Calculated properties

- CrBr3 (chromium(III) bromide) (space group No. 148): BLYP (remark: it relaxed far from the starting structure) lattice constant a 6.604 Å, lattice constant c 33.971 Å; vs lab value: a = 6.29, c = 18.3 Å (DO5)
- paraelectric antimony sulfide iodide: DFT-PBE lattice constant a 9.100 Å, lattice constant b 4.120 Å, lattice constant c 10.993 Å; vs lab value: a = 8.49, b = 4.16, c = 10.1 Å (diffraction, on the paper's own axes)
- 1T-tin(IV) selenide (space group No. 164): vdW-DF3-opt2 lattice constant a 3.859 Å, lattice constant c 6.047 Å; vs lab value: a = 3.811 Å (CdI2 type (C6))
- Th3N4 (thorium(IV) nitride) (space group No. 166): DFT (LDA) lattice constant a 3.838 Å, lattice constant c 26.653 Å; vs lab value: a = 3.871, c = 27.385 Å (Al4C3 type, 298 K, X-ray powder diffraction)
- HgCl (dimercury dichloride) (space group No. 139): revPBE (remark: it relaxed far from the starting structure) lattice constant a 5.548 Å, lattice constant c 11.249 Å; vs lab value: a = 4.47, c = 10.91 Å (D3_1 type)
- BaCuSF (barium copper sulfur fluoride) (space group No. 129): HSEsol lattice constant a 4.061 Å, lattice constant c 8.938 Å; vs lab value: a = 4.123, c = 9.033 Å
- HgCr2S4 (space group Fd-3m): HSE06+D3 (remark: D3 may have made this false) lattice constant a 10.181 Å; vs lab value: a = 10.201 Å (spinel)
- B8Cd12Ge17O58 (space group No. 81): DFT (LDA) lattice constant a 14.780 Å, lattice constant c 4.667 Å; vs lab value: a = 14.928, c = 4.697 Å (293 K, diffraction)
- cesium yttrium zinc selenide (CsYZnSe3) (space group No. 63): revTPSS lattice constant a 4.141 Å, lattice constant b 16.115 Å, lattice constant c 10.914 Å; vs lab value: a = 4.141, b = 15.815, c = 10.928 Å (153 K, diffraction, on the paper's own axes)
- Sb5O7I (space group P21/c): vdW-DF3-opt2 lattice constant a 6.793 Å, lattice constant b 12.599 Å, lattice constant c 13.455 Å, cell angle β 121.31 degrees
- Ni3V2O8 (nickel orthovanadate) (space group No. 64): r²SCANh lattice constant a 5.887 Å, lattice constant b 11.353 Å, lattice constant c 8.194 Å; vs lab value: a = 5.932, b = 11.385, c = 8.239 Å (powder, 299 K, X-ray diffraction, on the paper's own axes)
- intermetallic TaPt3 (space group No. 11): MS2 lattice constant a 4.860 Å, lattice constant b 5.522 Å, lattice constant c 9.257 Å, cell angle β 100.66 degrees